Calculated properties

According to MACE-MPA-0 (machine-learned potential), Mo3C [Cmcm] (at 6 GPa) has a volume of 12.6 Å^3/atom.
According to PET-OMat-S (machine-learned potential), InGaAsP [No. 6] has a volume of 25.0 Å^3/atom.
At the PET-OMat-S (machine-learned potential) level, CsHgAs<sub>3</sub>O<sub>6</sub> [No. 146] (+2% biaxial strain in the (0001) plane) shows a volume of 22.3 Å^3/atom.
According to revPBE, YHf<sub>2</sub>Zr [No. 25] (+2.4% uniaxial strain along [001]) has a volume of 25.4 Å^3/atom.
According to GGA-PBEsol, AlBP<sub>2</sub> [No. 156] has a volume of 15.8 Å^3/atom.
According to GGA-PBEsol, Ti4W3IrSi8 [Pm] (at 8 GPa) has a volume of 13.6 Å^3/atom.
At the SevenNet-l3i5 (machine-learned potential) level, MgCu<sub>3</sub>O<sub>4</sub> [No. 6] shows a volume of 11.5 Å^3/atom.
At the GGA-PBEsol level, aluminum [No. 229] shows a volume of 16.6 Å^3/atom. Experimentally, Al (Fm-3m) has a volume of 16.41 Å³/atom (diffraction).
At the GGA-PBE level, cubic SbRb<sub>3</sub> [No. 225] shows a volume of 45.2 Å^3/atom.
According to PET-MAD-S 1.6 (machine-learned potential), SnWO5 [Pc] has a volume of 13.6 Å^3/atom.
According to PBEsol+D3(BJ), GaAl<sub>3</sub>N<sub>4</sub> [No. 115] has a volume of 10.7 Å^3/atom.
At the MACE-MPA-0 (machine-learned potential) level, Rb<sub>2</sub>FBr [No. 127] (+0.5% uniaxial strain along [100]) shows a volume of 32.6 Å^3/atom.
According to GGA-PBEsol, TiNb [Pm-3m] has a volume of 16.7 Å^3/atom.
According to GGA-PBEsol, lanthanum lutetium oxide [No. 156] (-1% biaxial strain in the (0001) plane) has a volume of 14.2 Å^3/atom.
According to DFT-LDA, MgCdGe2O4 [P4mm] has a volume of 12.1 Å^3/atom.
At the GGA-PBEsol level, 4H-silicon carbide (-0.8% biaxial strain in the (0001) plane) shows a volume of 10.2 Å^3/atom. In the lab, unstrained SiC (R3m) shows a volume of 10.36 Å³/atom (diffraction).
According to r²SCAN, Cr<sub>3</sub>Pb [No. 223] (remark: doubtful) has a volume of 14.1 Å^3/atom.
At the SevenNet-0 (machine-learned potential) level, Ti<sub>4</sub>VCrC<sub>4</sub> [No. 12] (-1.2% biaxial strain in the (001) plane) shows a volume of 11.1 Å^3/atom.
According to SevenNet-l3i5 (machine-learned potential), KBiTe2 [R-3m] (+0.8% biaxial strain in the (0001) plane) has a volume of 38.4 Å^3/atom.
At the GGA-PBEsol level, MgInAlO<sub>4</sub> [No. 160] (-1% uniaxial strain along [1-100]) shows a volume of 11.2 Å^3/atom.
At the PET-MAD-S 1.6 (machine-learned potential) level, Sn9Si7 [Cm] shows a volume of 28.2 Å^3/atom.
According to rev-vdW-DF2, BiSb<sub>3</sub>Se<sub>3</sub>Te<sub>3</sub> [No. 160] (at 6 GPa) has a volume of 27.1 Å^3/atom.
At the GGA-PBEsol level, BaSi [Cmcm] shows a volume of 30.5 Å^3/atom. Experimentally, it has a volume of 30.97 Å³/atom (diffraction).
According to GGA-PBE, AgInCuSn [No. 6] (at 4.5 GPa) has a volume of 19.7 Å^3/atom.